Computed values

ZrSSe (P3m1), +3% biaxial strain parallel to (0001); rev-vdW-DF2; computed lowest direct band-gap energy E_dir: 1.076 eV
PtNi₂Sc₃ (P3̄m1); DFT-LDA; average volume per atom: 15 Å³ per atom
ZnGeIn₄O₈ (R3m); SevenNet-l3i5 (machine-learned potential); lowest zone-centre optic mode frequency (negative when imaginary): 63.82 cm^-1
InNbO₄ (indium niobate) (C2/m); GGA-PBEsol (remark: without LO-TO splitting); highest optical phonon frequency at Γ: 882 cm^-1 [measured: InNbO4 (P2/c): highest zone-centre phonon 817 cm⁻¹ (powder, Raman spectroscopy)]
Ga3BP4 (R3m); r2SCAN meta-GGA (remark: without LO-TO splitting); highest optical phonon frequency at Γ: 724 cm^-1
Li2BeSi (F-43m); GGA-PBEsol; harmonic average of the effective mass of holes over crystal directions: 0.107 mₑ; G_Hill: 66.34 GPa; Young's modulus E in the Hill approximation: 149.3 GPa; elastic tensor component C11: 134.0 GPa; elastic tensor component C12: 32.66 GPa
ScZn2 (P-3m1); r2SCAN+SOC; E_form: -0.3 eV atom⁻¹
CdMg₃O₄ (Imm2); r2SCAN meta-GGA; harmonic average of the effective mass of holes over crystal directions: 2.023 mₑ
Ni2In-type CaF2 (P63/mmc); GGA-PBEsol; average volume per atom: 12 Å³ per atom [measured: CaF2 (Fm-3m): volume 13.58 Å³/atom (diffraction)]
Ag2HgGeSe4 (I-42m); HSE06 hybrid DFT; average volume per atom: 23 Å³ per atom
Zn₂NaKSb₂ (P3̄m1); GGA-PBEsol; average volume per atom: 28 Å³ per atom
Mg2Cd2SeTe3 (Amm2); TASK; electron effective mass: 0.21 mₑ